First-principles data

## orthorhombic PbSi4 [Imm2]
DFT (PBEsol) results
Debye temperature derived from elastic moduli: 356.4 K

## cubic MnCo [Pm-3m], uniaxial ε_[001] = +4.5%, ε_⊥ = 0
WC results
density of states within about 0.2 eV of the Fermi energy: 0.910 states/eV per atom
average Fermi velocity: 3.111 10⁵ m/s
DOS spin polarization near E_F: 82.43 %
max. atomic spin moment m_s: 2.755 μ_B

## rhombohedral CaIn2GeO6 [R-3]
HSE06 hybrid DFT results
remark: doubtful
m_h* (harmonic average over directions): 1.746 m₀

## Hf4InC3 [P63/mmc]
MACE-MPA-0 (machine-learned potential) results
cell volume per atom: 15.1 Å3/atom

## tetragonal TaMn2Ga [P4/mmm]
DFT-LDA results
μ_orb of the most magnetic element: 0.050 μ_B

## monoclinic Ca4HfZr3S12 [Pm]
B1WC results
calculated E_g (direct): 1.555 eV

## monoclinic C3H3BrN2O3 [P2_1/m]
HSE06+D3 results
lattice parameter a: 6.837 Å
unit-cell edge length b: 6.388 Å
lattice parameter c: 7.037 Å
crystallographic density D_x: 2.200 g cm⁻³
average nearest-neighbor distance ⟨d_NN⟩: 1.270 Å
β angle of the conventional unit cell: 106.7 °

## rhombohedral MnPtTe [R3m]
PBEsol+DMFT results
largest persistent d-electron local moment in the paramagnet: 4.712 μ_B
largest instantaneous d-electron local moment: 4.743 μ_B

## rhombohedral Zr2AuIn3 [R-3m], using the Zr2AuAl3 cell parameters
r2SCAN meta-GGA results
average nearest-neighbor distance ⟨d_NN⟩: 2.791 Å
average distance from the In site to its 6 nearest neighbors: 2.660 Å

## monoclinic La2CoAg [P2_1/m]
PET-OMat-S (machine-learned potential) results
remark: doubtful: it relaxed to a cell whose proportions differ from the given one's by over 8%
ΔH_f: -0.19 eV atom⁻¹

## monoclinic Ga2Al6N6AsP [Cm], ε_[100] = +1%, uniaxial
HSE06 hybrid DFT results
calculated band gap E_g: 0.36 eV

## tetragonal K2GeBr6 [I4/m]
PET-OMat-S+D3(BJ) (machine-learned potential) results
ΔH_f: -1.37 eV atom⁻¹

## orthorhombic SnSi2 [Pmna]
DFT (PBEsol) results
density of states within about 0.4 eV of the Fermi energy: 0.139 states/eV per atom

## Ti8Ir [I4/mmm], at 12 GPa
GFN1-xTB (tight binding) results
cell volume per atom: 15.8 Å3/atom

## MgNi2TaO6 [R3]
HSE06 hybrid DFT results
net magnetic moment μ: 0.30 Bohr magnetons per atom

## triclinic CrOBrCl3 [P1], using the MoOBrCl3 cell parameters
r²SCAN+rVV10 results
net magnetic moment μ: 0.17 Bohr magnetons per atom

## tetragonal SiGeO4 [I-4]
LMBJ results
remark: doubtful
m_h* (harmonic average over directions): 6.789 m₀

## Ti2Cu [Fd-3m]
SevenNet-l3i5 (machine-learned potential) results
ΔH_f: -0.07 eV atom⁻¹
measured: Ti2Cu (I4/mmm): formation enthalpy -24.6 kJ/mol (calorimetry)

## rhombohedral KRhF6 [R-3], (10-10)-plane biaxial strain: -2%
DFT-LDA results
net magnetic moment μ: 0.25 Bohr magnetons per atom

## orthorhombic YGeNO2 [I2_12_12_1], using the YTiNO2 cell parameters
HSE06 hybrid DFT results
electron effective mass: 0.38 m₀

## tetragonal Ru2NiPtSi2 [P4/mmm]
r2SCAN meta-GGA results
crystallographic density D_x: 11.15 g cm⁻³
average nearest-neighbor distance ⟨d_NN⟩: 2.479 Å
lattice parameter a: 2.885 Å
lattice parameter c: 9.162 Å
average distance from the Pt site to its 8 nearest neighbors: 2.826 Å

## TaVMoGa4 [I-4m2]
PET-OMAD-S (machine-learned potential) results
bulk modulus: 158 GPa

## tetragonal Sc5Co4Si [P4/mmm]
r2SCAN meta-GGA results
bulk modulus: 98 GPa

## rhombohedral SrPd4O8 [R-3m], (0001)-plane biaxial strain: +1.5%
AM05 results
cell volume per atom: 15.1 Å3/atom